Formula  Symmetry  System  Theory  Calculated E_gap [eV]  experiment
ScCd4  I4/m, #87  under uniaxial strain of -2% in the [001] direction  AM05  0.00  -
WC  F-43m  -  r²SCAN+SOC  0.00  WC (P-6m2): band gap 0 eV (a metal, no gap)
Ru11Co  Pmm2, #25  -  LAK  0.00  -
GeWSe4  P2/m, #10  keeping the SnWSe4 lattice  vdW-DF  0.00  -
Mg3Cd4SeTe6  Cm, #8  -1% (001) biaxial strain  optB86b-vdW  1.23  -
ordered AlP0.75As0.25  R3m, #160  -  r²SCAN+D3(BJ)  1.64  -
Pb2SbVO6  P4/mmm  -  PBEsol  0.00  -
In2CS  P3m1, #156  -1% (0001) biaxial strain  PBEsol  0.00  -
lithium niobite (LiNbO2)  -  -1% (0001) biaxial strain  GW (G0W0 from PBE)  2.50  -
tetragonal InTe  I4/mcm  +6.75% shear strain between [001] and [100]  r2SCAN  0.18  unstrained InTe (tetragonal TlSe-type, I4/mcm): band gap 0.4 eV (77 K, scanning tunnelling spectroscopy)
ordered Sn0.25Si0.25Ge0.5  R3m, #160  under uniaxial strain of +1.2% in the [0001] direction  r2SCAN  0.00  -
chalcopyrite zinc germanium phosphide  I-42d, #122  -3% (001) biaxial strain  mBJ  1.68  unstrained ZnGeP2 (chalcopyrite, I-42d): band gap 2.1 eV